Simulation summary

compound	space group	system	theory	remark	computed Eg [eV]	measured
W3MoS2Se6	-	two-dimensional (2D) nanosheet	HSE06@PBE	-	2.05	-
trigonal Zr2NbO6	P-3m1, trigonal	-0.5% biaxial strain in the (11-20) plane	DFT (PBE)	-	0.00	-
spinel magnesium orthosilicate	-	+1% uniaxial strain along [001]	HSE06@PBE	-	6.88	unstrained Mg2SiO4 (forsterite, Pnma): band gap 7.8 eV
trigonal SnHfS2Se2	P3m1, trigonal	+1.5% biaxial strain in the (0001) plane	GW (G0W0 from PBE)	-	1.24	-
2H-WSe2	P63/mmc	+1.6% uniaxial strain along [1-100], other dimensions held	B3PW91	-	1.78	unstrained WSe2 (2H, P63/mmc): band gap 1.2 eV
monoclinic Mo3W2Ta	Pm, monoclinic	-	DFT (PBE)	-	0.00	-
alpha-quartz-type aluminium phosphate	-	-1.5% uniaxial strain along [11-20]	PBE0@PBE	-	8.42	unstrained AlPO4 (phase not stated): optical gap 8.1 eV
orthorhombic InSc2N3	Immm, orthorhombic	-	TASK	-	1.99	-
rhombohedral LiHP2O6	R32, rhombohedral	-	DFT (PBE)	-	3.22	-
CuPt-ordered Ga0.5Al0.5As	-	+1.5% uniaxial strain along [1-100]	HSE06@PBE	-	1.19	-
monoclinic Re2La3O10	C2/m, monoclinic	-	LAK	-	0.48	-
orthorhombic bromine trifluoride (BrF3)	Cmc2_1, orthorhombic	-	r2SCAN+rVV10	doubtful: it relaxed to a cell whose proportions differ from the given one's by over 8%	2.63	-
B2 CoAl	Pm-3m	+1.5% uniaxial strain along [111]	DFT (PBE)	-	0.00	unstrained CoAl (Pm-3m): band gap 0 eV (metallic, no gap)
tetragonal Hg3STe2	I-4m2, tetragonal	-	B3LYP	doubtful: the k-mesh, or the interpolation on it, may be too coarse	0.35	-
tetragonal AlCoRuTa	P4mm, tetragonal	+1.5% biaxial strain in the (001) plane	DFT (PBE)	-	0.00	-
monoclinic Cr2NaKSe4	C2/m, monoclinic	no spin	WC	-	0.00	-
tetragonal cadmium(II) fluoride (CdF2)	P4_2/mnm, tetragonal	+1.2% biaxial strain in the (001) plane	DFT (PBEsol)	-	2.77	unstrained CdF2 (cubic fluorite, Fm-3m): band gap 8.0 eV
alpha-alane	-	-	HSEsol	-	3.06	optical gap 3.72 eV (powder, UV-vis diffuse reflectance absorption edge)
tetragonal SiGe2C	P-4m2, tetragonal	+1% uniaxial strain along [100]	SCAN	-	0.00	-
Na2BaNBr	P4/mmm	+3% biaxial strain in the (110) plane, other dimensions held	DFT (PBEsol)	-	0.00	-
cubic cesium magnesium fluoride (CsMgF3)	Pm-3m, cubic	-	GW (G0W0 from PBE)	-	10.48	-
orthorhombic TiHfPb2O6	Pmm2, orthorhombic	+1.5% uniaxial strain along [010], other dimensions held	r2SCANh	-	3.49	-
rhombohedral RuMgP2	R3m, rhombohedral	at 2 GPa	DFT (PBEsol)	-	0.00	-
BiSb3Te6	-	two-dimensional (2D) nanosheet	PBEsol+D3(BJ)	-	0.72	-
trigonal WSSe	P-3m1, trigonal	P-3m1 order with 10% unlike pairs	PBE0@PBE	-	1.92	WSSe (P3m1): optical gap 1.84 eV (film, 1 layer, photoluminescence band centre)
tetragonal Zr2Pb3Se7	I4/mmm, tetragonal	-	r2SCAN+SOC	-	0.19	-
monoclinic Ta2F	C2/m, monoclinic	-	r2SCAN meta-GGA	-	0.00	-
tetragonal SnNiBaTe4	I-4, tetragonal	-0.75% biaxial strain in the (001) plane	DFT (PBE)	-	0.00	-
wurtzite CdO	P63mc	-	PBE0	-	1.79	CdO (Fm-3m): optical gap 2.5 eV
AlB5P6	P-62m	at 2 GPa	PBE0@PBE	-	1.14	-
Ti2GaAl	P4/mmm	+4.5% uniaxial strain along [110], other dimensions held	r2SCAN meta-GGA	-	0.00	-
hexagonal MoWS2Se2	P-6m2, hexagonal	-	HSE06 hybrid DFT	-	0.86	MoWS2Se2 (alloy, P63/mmc): optical gap 1.74 eV (nanostructure, UV-Vis absorbance)